| Crystal | Space group | Case | Method | Remark | Result | experiment |
|---|---|---|---|---|---|---|
| zinc blende MgTe | - | under 3 GPa pressure | PBE | - | crystallographic density Dx 3.946 g/cc; average nearest-neighbor distance ⟨dNN⟩ 2.748 Å; shortest Mg nearest-neighbor distance 2.748 Å | MgTe (phase not stated) at ambient pressure: density = 3.86 g/cm³ |
| gray As | R-3m | +1.2% uniaxial strain along [1-100] | PBE+D4 | - | elastic strain energy 1.127 meV per atom; uniaxial stress (tension positive) 1.408 GPa | - |
| W3Nb | P4/mmm | - | PET-OMAD-S (machine-learned potential) | - | atomic volume 16.1 Å³/atom | - |
| W | I4/mmm | - | PBE+rVV10L | - | atomic volume 16.4 Å³/atom | W (Im-3m): volume = 15.85 Å³/atom (298 K, diffraction) |
| Mo3WS8 | Imm2 | +0.5% uniaxial strain along [100] | r2SCAN | doubtful | CBM effective mass 0.58 m_0 | - |
| BC8 Ge | - | under 8 GPa pressure | Tersoff (force field) | - | atomic volume 19.2 Å³/atom | Ge (Fd-3m) at ambient pressure: volume = 22.64 Å³/atom (298 K, diffraction) |
| Ti4ZrN5 | Immm | +1% (001) biaxial strain | PBE | - | atomic volume 10.3 Å³/atom | - |
| Sn3Si | P3m1 | -3% (0001) biaxial strain | SCAN | - | elastic strain energy 21.13 meV per atom; average in-plane normal stress (+ tensile, − compressive) -3.202 GPa | - |
| Ga4SrBaTe8 | C2 | uniaxial [001] strain of +1.5% | PBEsol | - | longest Ga–X distance (X = first-shell neighbor) 2.658 Å; average strain perpendicular to the loading direction -0.381 % | - |
| In2NCl | - | sheet | PBEsol+D3(BJ) | - | CBM depth below vacuum 4.40 eV | - |
| monoclinic NbTe2 | C2/m | +1.6% (001) biaxial strain | r2SCAN+D3(BJ) | - | longest Te–X distance (X = first-shell neighbor) 2.911 Å; perpendicular strain ε⊥ along the (001) normal -0.646 % | - |
| TeMoO6 | P4/mbm | under 15 GPa pressure | GLLB-SC | doubtful | CBM effective mass 0.30 m_0 | - |
| Pd4LaGd | F-43m | +1% (001) biaxial strain | PBEsol | doubtful | N(E) within ~0.2 eV of EF 0.464 states/eV per atom; near-EF spin polarization -29.57 % | - |
| TiZrBa2O6 | P4/mmm | - | PBE | - | lattice parameter a 4.153 Å; c-axis lattice parameter 8.235 Å; crystallographic density Dx 5.960 g/cc; average nearest-neighbor distance ⟨dNN⟩ 2.200 Å; shortest O–neighbor distance in the first coordination shell 1.962 Å; longest O–X distance (X = first-shell neighbor) 2.155 Å | - |
| AgInI2 | - | sheet, +1.6% uniaxial strain along a shortest lattice vector | LDA | - | CBM depth below vacuum 3.68 eV | - |
| Cr2S3O10 | P21/m | - | PBE+U | - | atomic volume 14.6 Å³/atom | - |